DFT results

- tetragonal YOCl(100) (space group P4/nmm), 5.9 Å slab: GGA-PBE theoretical minimum direct band gap 3.495 eV
- ferroelectric LiTaO3 (space group R3c), Hg_Li defect, substituted fraction x = 1/8: GGA-PBEsol net spin magnetization integrated over the cell 0.997 Bohr magnetons, maximum site-projected spin moment 0.383 Bohr magnetons
- MgZn3F8 (space group Immm): GGA-PBEsol V/N 11 A^3/atom
- Cu2AlGaS4 (space group I-4), Al_Ga× defect, 32-atom cell, chemical potentials of the pure elements: r2SCAN+rVV10 (remark: doubtful: it includes the strain energy of another functional's geometry) formation enthalpy -1.0 eV
- Sn2SeS3, V_S× defect in a sheet, 36-atom cell, chemical potentials of the pure elements: GGA-PBEsol (remark: doubtful: it includes the strain energy of another functional's geometry) formation enthalpy 1.6 eV
- Hf2P2S (space group P-3m1): GGA-PBE heat of formation -0.8 eV per atom
- Zn5Se2Te3 (space group R3m): Stillinger-Weber (force field) (remark: without LO-TO splitting) highest optical phonon frequency at Γ 316 cm⁻¹
- HfPtSe2Te2 (space group P3m1): r2SCAN+rVV10 electronic DOS in a window of about ±0.4 eV centered on the Fermi energy 0.147 states/eV per atom
- CuBiOTe(100) (space group P4/nmm), 6.0 Å slab: GGA-PBEsol (remark: doubtful) electronic DOS in a window of about ±0.2 eV centered on the Fermi energy 0.136 states/eV per atom
- purple plague (Al2Au) (space group Fm-3m), (111) surface, 17.3 Å film: GGA-PBEsol workfunction 4.4 eV
- Al2O3, slab cut parallel to the (0001) plane, thickness t ≈ 9 Å: GGA-PBE ionisation energy 6.6 eV
- Y5InN6 (space group C2/m): GGA-PBE harmonic mean of the directional hole effective masses 0.531 mₑ
- ScInN2 (space group R-3m), V_N× defect, 28-atom cell, chemical potentials of the pure elements: PBE+rVV10L (remark: doubtful: it includes the strain energy of another functional's geometry) formation enthalpy 2.8 eV
- Al2PAs(11-20) (space group R3m), 6.0 Å slab: DFT-LDA ionisation energy 5.6 eV
- diamond (C): r²SCAN theoretical VBM–CBM gap 4.3 eV [measured: band gap = 5.47 eV (diamond II)]
- WZ InP(11-20), 6.3 Å slab: r²SCAN electron affinity (EA) 4.1 eV [measured: InP (F-43m): electron affinity = 4.4 eV (300 K)]
- Ge4H, sheet, with F for the outermost H: HSE theoretical minimum direct band gap 0.659 eV
- CdI2-type TiTe2: PBE+D3(BJ) V/N 25 A^3/atom [measured: volume = 26.76 Å³/atom (diffraction)]
- CaCd2As2(11-20) (space group P-3m1), 8.9 Å slab: GGA-PBE electron affinity (EA) 3.9 eV
- Cs2AgSbCl6 double perovskite (space group Fm-3m): GGA-PBEsol static relative permittivity 13
- Pt2AgCu4Al3 (space group Cm), (010) surface, 8.4 Å film: MACE-MPA-0 (machine-learned potential) surface formation energy 1.1 J/m²
- Cd2ZnS3 (space group C2): GGA-PBEsol V/N 23 A^3/atom
- S-phase MgCuAl2(001), 3.6 Å slab: GGA-PBEsol electronic DOS in a window of about ±0.2 eV centered on the Fermi energy 0.806 states/eV per atom
- TiSiC2 (space group R3m): GGA-PBE cell length a 3.196 Å, unit-cell parameter c 16.12 Å, density 3.492 g/cm³, average nearest-neighbor distance 1.942 Å, shortest nearest-neighbor distance 1.913 Å